Calculated properties

Compound; Space group; Case; Functional; Remark; Maximum zone-center phonon frequency (no LO-TO splitting) [cm^-1]; measured
Co-Zn-Ga-Sn compound Co6ZnGaSn4; No. 191; -; PET-OMat-S (machine-learned potential); without LO-TO splitting; 287; -
Ba2LaNbO6; I4/m; -1.6% uniaxial strain along [100]; hybrid DFT (HSE06); without LO-TO splitting; 786; -
Al3Ga4NAs6; No. 160; -; PET-MAD-S 1.6 (machine-learned potential); without LO-TO splitting; 602; -
MnPt8; I4/mmm; +4.5% shear strain between [100] and [001]; DFT-PBEsol; without LO-TO splitting; 222; -
Y2InN; P63/mmc; -; DFT-PBEsol; without LO-TO splitting; 383; -
LiSrRhF6 (lithium strontium rhodium fluoride); No. 149; -; DFT (r2SCAN); without LO-TO splitting; 550; -
Ge2Sn4SiC; No. 38; -1.6% uniaxial strain along [100]; PET-MAD-S 1.6 (machine-learned potential); without LO-TO splitting; 511; -
Hf2NbAl; P4/mmm; -; rev-vdW-DF2; without LO-TO splitting; 294; -
kesterite-type ZnCu2GeSe4; -; -; DFT (r2SCAN); without LO-TO splitting; 256; -
AcF2I; P-3m1; -2.4% uniaxial strain along [1-100]; MACE-MPA-0+D3(BJ) (machine-learned potential); without LO-TO splitting; 348; -
ordered CsLiCdSe1.5S0.5; No. 5; -; DFT-PBEsol; without LO-TO splitting; 338; -
GaAlCaPo4; No. 23; -; PET-MAD-S 1.6+D3(BJ) (machine-learned potential); without LO-TO splitting; 305; -
CsNa2RhCl6 (cesium sodium rhodium chloride); No. 148; at 8 GPa; DFT (r2SCAN); without LO-TO splitting; 357; -
ordered Sr0.5Ca0.5O; No. 141; -; DFT-PBEsol; without LO-TO splitting; 348; -
rock-salt GaTe; Fm-3m; -; DFT (r2SCAN); without LO-TO splitting; 73; GaTe (C2/m): highest zone-centre phonon = 284 cm⁻¹ (Raman scattering)
MnGa; Pm-3m; -; hybrid DFT (HSE06); without LO-TO splitting; 175; -